Task: estimate the GGA-PBEsol result for trigonal ordered Ba0.5Sr0.5AlGaO4 [P-3] (biaxial ε_∥ = +0.5%, (0001) plane).
Answer: static dielectric constant 26

Task: estimate the HSE06 hybrid DFT result for hexagonal BN [P-6m2].
Answer: theoretical band gap 5.7 eV
Experimentally, it has an optical gap of 6.04 eV (deep-UV cryogenic micro-photoluminescence of the exciton).

Task: estimate the GGA-PBEsol result for triclinic LiAgIn2Se3S [P1].
Answer: formation energy -0.6 eV per atom

Q: What does r2SCAN+D3(BJ)-ATM give for tetragonal VAgSi2 [P4/mmm]?
A: The resistivity times mean free path, ρλ (along c) is 33.56 10⁻¹⁶ Ω m².

Q: What does r2SCAN meta-GGA give for tetragonal PbB2Se4 [I422]?
A: The theoretical band gap is 2.2 eV.

Q: What does DFT-LDA give for alpha-YC2?
A: The lowest optical phonon at the zone centre (negative if imaginary) is 354.4 cm⁻¹.

Task: estimate the HISS+SOC result for tetragonal LaTi2Al4 [I4/mmm].
Answer: density of states within about 0.2 eV of the Fermi level 0.578 states/eV per atom

Q: What does optB86b-vdW give for orthorhombic RuRhAu2 [F222] (remark: doubtful: it includes the strain energy of another functional's geometry)?
A: The energy of mixing from RhAu and RuAu in the I41/amd structure is 24.04 meV/atom.

Task: estimate the r2SCAN meta-GGA result for LaTi2TaO8 [I-4m2] (remark: doubtful).
Answer: lattice thermal conductivity across the c axis at 300 K 2.712 W/(m K)

Task: estimate the r2SCAN+D3(BJ) result for wurtzite InN [P63mc] (remark: doubtful: the gap is so narrow that the bands may be crossed or inverted).
Answer: theoretical band gap 0.1 eV
Measurements on it find a band gap of 0.7 eV (wurtzite, 298 K, approximate).

Task: estimate the PET-MAD-S 1.6 (machine-learned potential) result for tetragonal Fr2NbSeCl5 [I4mm] (-3% [001] uniaxial strain).
Answer: volume 31 Å³ per atom

Task: estimate the r2SCAN+rVV10 result for Pd2GeO6 [C2/m].
Answer: volume 11 Å³ per atom

Task: estimate the SevenNet-0 (machine-learned potential) result for monoclinic NiCuAl2 [Cm].
Answer: bulk modulus 136 GPa

Q: What does r2SCAN meta-GGA give for trigonal TiZrC [P3m1]?
A: The theoretical band gap is 0.0 eV.

Task: estimate the HISS result for hexagonal HfAu2 [P6/mmm] (keeping the HfCu2 lattice).
Answer: theoretical band gap 0.0 eV

Q: What does DFT-LDA give for Sr2PtPd [Fm-3m]?
A: The density of states within about 0.2 eV of the Fermi level is 0.145 states/eV per atom.

Q: What does MS0 give for MnCoPtAl [F-43m]?
A: The density of states within about 0.2 eV of the Fermi level is 0.224 states/eV per atom, the mean Fermi velocity is 7.256 10⁵ m/s, the spin polarisation near the Fermi level is 84.92 % and the largest spin moment on one atom is 3.514 μB.

Task: estimate the r2SCAN meta-GGA result for tetragonal CoNi2 [I4/mmm].
Answer: lattice constant a 2.446 Å, lattice constant c 10.58 Å, density 9.250 g/cm³, mean distance to the nearest neighbour 2.446 Å, shortest distance from Ni to its first shell of neighbours 2.446 Å and longest distance from Ni to its first shell of neighbours 2.479 Å

Q: What does r2SCAN meta-GGA give for InGaAlSb3 [P3m1]?
A: The theoretical smallest direct gap is 0.212 eV.

Task: estimate the PET-OMat-S (machine-learned potential) result for orthorhombic MnPd5 [Cmmm].
Answer: shear modulus (Hill average) 50.63 GPa, Young's modulus (Hill average) 136.3 GPa, Poisson's ratio (Hill average) 0.346, longitudinal speed of sound in a polycrystal 4.475 km/s, transverse speed of sound in a polycrystal 2.173 km/s and elastic Debye temperature 293.8 K

Q: What does SG4 give for monoclinic Ti6AlIn2N3 [C2/m]?
A: The volume is 14 Å³ per atom.

Task: estimate the DFT-LDA result for cubic Zr3InN [Pm-3m] (remark: doubtful: it includes the strain energy of another functional's geometry).
Answer: formation energy -1.1 eV per atom

Q: What does r2SCAN meta-GGA give for ScZr3N [Pm-3m]?
A: The formation energy is -0.8 eV per atom.

Q: What does HSEsol give for cubic Cs2AuBr [Fm-3m]?
A: The volume is 38 Å³ per atom.

Q: What does PET-OMat-S (machine-learned potential) give for rhombohedral In4AlNSb4 [R3m]?
A: The lowest optical phonon at the zone centre (negative if imaginary) is 23.62 cm⁻¹.

Task: estimate the HSE06 hybrid DFT result for cubic LaZn4Pd [F-43m].
Answer: density of states within about 0.2 eV of the Fermi level 0.536 states/eV per atom

Task: estimate the PET-OMat-S (machine-learned potential) result for orthorhombic PtCu2Al [Pmm2] (remark: without LO-TO splitting).
Answer: highest zone-center phonon 295 cm⁻¹

Q: What does HSE06 hybrid DFT give for tetragonal YGaO2Se [P4mm]?
A: The theoretical band gap is 2.1 eV.

Q: What does PBEsol+DMFT give for Ti2Ag [I4/mmm]?
A: The largest lasting moment of a d shell in the paramagnet is 0.101 μB, the largest instantaneous moment of a d shell is 1.680 μB and the mass enhancement of the quasiparticles is 1.179.

Q: What does r2SCAN meta-GGA give for CdHgTe2 [P-4m2] (4 + 4 superlattice)?
A: The density is 6.667 g/cm³, the mean distance to the nearest neighbour is 2.841 Å, the lattice constant a is 4.652 Å, the lattice constant c is 26.16 Å, the mean distance from Cd to its 4 nearest neighbours is 2.840 Å and the mean distance from Hg to its 4 nearest neighbours is 2.846 Å.

Q: What does r2SCAN meta-GGA give for orthorhombic BaAsF [Cmcm] (biaxial ε_∥ = +1%, (001) plane)?
A: The volume is 24 Å³ per atom.

Task: estimate the PET-OMat-S (machine-learned potential) result for BaTa2O6 [P-31m] (-0.8% biaxial strain in the (0001) plane).
Answer: mean lattice thermal conductivity at 300 K 3.256 W/(m K), lattice thermal conductivity across the c axis at 300 K 3.929 W/(m K), lattice thermal conductivity along the c axis at 300 K 1.908 W/(m K) and mean lattice thermal conductivity at 300 K with a single isotope of each element 3.259 W/(m K)